B2 PdCu / r²SCAN / V/N 13.2 A^3/atom; vs expt.: volume 13.34 Å³/atom (diffraction)
BaSiAs2 in I-42d / r²SCAN / V/N 27.2 A^3/atom